Simulation summary

Task: estimate the vdW-DF-cx result for monoclinic GdCd4O10B3 (space group #8).
Answer: magnetic moment 0.4 μB/atom

Task: estimate the LC-ωPBE result for alpha-Li2O (using the r²SCAN-relaxed structure).
Answer: calculated minimum direct band gap 12.67 eV

Q: What does PBE give for FeOCl (space group Pmmn)?
A: The Fe spin moment is 3.42 Bohr magnetons.

Q: What does LDA give for orthorhombic InBiBa2S5 (space group #36)?
A: The formation enthalpy is -1.3 eV/atom.

Task: estimate the r2SCAN0 result for cubic Laves phase Al2Lu.
Answer: lattice constant a 7.718 Å
In experiments on it, a = 7.743 Å (X-ray diffraction).

Task: estimate the HISS result for cubic Na2Te (space group #225) (based on the r²SCAN-rVV10 crystal structure).
Answer: calculated minimum direct band gap 3.26 eV

Task: estimate the HSE06 result for zircon-type YAsO4 (space group #141) (using the r²SCAN-relaxed structure).
Answer: calculated band gap Eg 6.1 eV

Task: estimate the BLYP result for cubic KH (space group #225).
Answer: V/N 24 Å3/atom
Experimentally, it has a volume of 23.15 Å³/atom (diffraction).

Q: What does r2SCAN+D3 give for ZnAl2O4 spinel (space group Fd-3m)?
A: The B0 is 217 GPa.
When it is measured, the bulk modulus is 201.7 GPa.

Task: estimate the PBEsol result for orthorhombic CuGeO3 (space group #51).
Answer: high-frequency dielectric constant 6.05
When it is measured, the electronic permittivity is 3.5 (along x).

Task: estimate the PBE0 result for monoclinic MnCoNiLi3O6 (space group #5).
Answer: V/N 8 Å3/atom

Task: estimate the vdW-DF-cx result for ZnS2 (space group Pa-3).
Answer: V/N 17 Å3/atom

Task: estimate the PBE0 result for orthorhombic EuLiPSe4 (space group #40).
Answer: formation enthalpy -1.0 eV/atom

Q: What does G0W0 and the Bethe-Salpeter equation, for the lowest exciton, which may be dark or indirect give for cubic ThO2 (space group #225) (using the r²SCAN-relaxed structure) (remark: estimated for the indirect exciton, with the direct one at 6.59 eV)?
A: The calculated optical gap is 6.30 eV.
Experimentally, it has a band gap of 6.0 eV (fluorite).

Q: What does revPBE+D3 give for orthorhombic Pb3B3O10N (space group #62) (remark: D3 may have made this false)?
A: The calculated minimum direct band gap is 3.15 eV.

Q: What does optB88-vdW give for rock-salt RbI (space group Fm-3m)?
A: The V/N is 49 Å3/atom.
In experiments on it, the volume is 49.21 Å³/atom (diffraction).

Task: estimate the HSEsol result for cubic SiI4 (space group #205).
Answer: calculated band gap Eg 3.9 eV

Task: estimate the PBEsol result for orthorhombic YFeO3 (space group Pnma) (remark: of the electrons alone, at long wavelengths).
Answer: real part of the refractive index 3.85 and linear birefringence 0.348
Experimentally, it has a size of the birefringence of 0.034 (single crystal, n_a - n_b, light along c, wavelengths 1100-1800 nm; later compensator data somewhat smaller, polarization rotation spectrum).

Q: What does PBE0 give for hcp Zn (space group P63/mmc) (remark: the same as without the splitting, since it has no polar mode)?
A: The highest Γ-point phonon frequency including LO-TO splitting is 131 1/cm.

Q: What does r²SCAN give for cubic TiEuO3 (space group #221)?
A: The Eu spin moment is 6.62 Bohr magnetons.

Task: estimate the r²SCAN result for defect chalcopyrite Ga2HgS4.
Answer: calculated band gap Eg 2.0 eV
Experimentally, it has a band gap of 2.79 eV.

Q: What does RPBE give for cubic CsSnCl3 (space group Pm-3m)?
A: The V/N is 38 Å3/atom.
Experiment gives CsSnCl3 (Pm-3m) a volume of 33.35 Å³/atom (diffraction).

Q: What does HSEsol give for monoclinic Li2CO3?
A: The formation enthalpy is -2.0 eV/atom.
As measured, Li2CO3 (C2/c) has a formation enthalpy of -1215.9 kJ/mol, or -2.1003 eV/atom (298 K).

Task: estimate the HSEsol result for Cs3Bi2I6Cl3 (space group P-3m1).
Answer: lattice constant a 8.206 Å and c-axis lattice parameter 9.930 Å
Experimentally, Cs3Bi2I6Cl3 (P-3m1) has a = 8.244, c = 10.034 Å (trigonal layered <111> halide perovskite, 300 K, synchrotron powder XRD refinement).